DFT results

As1 La1 Rh2 Sb1 (#129); HSE; calculated band gap: 0.00 eV
Bi2 Br3 I1 La2 O4 (#107); evGW0@r²SCAN; calculated band gap: 3.43 eV
S1 Se1 Sn1 (#216); HISS; calculated band gap: 1.74 eV; vs expt.: S1 Se1 Sn1 (alloy, P-3m1): band gap = 1.59 eV (nanostructure, diffuse reflectance)
aluminium sulfide (#12); GGA-PBEsol; calculated band gap: 1.61 eV; vs expt.: Al2S3 (wurtzite): band gap = 4.1 eV (298 K)
In2 La4 O1 (#139); HSE; calculated band gap: 0.00 eV
Be1 Se4 Zn3 (#121), (100)-oriented surface, 8.3-Å-thick slab; HSE; calculated band gap: 1.80 eV
magnesium ditelluride (#58); HISS+SOC; calculated band gap: 1.76 eV
Co5Pt6Ni (Immm), (001) surface, 5.6 Å film; PBEsol+DMFT; calculated band gap: 0.00 eV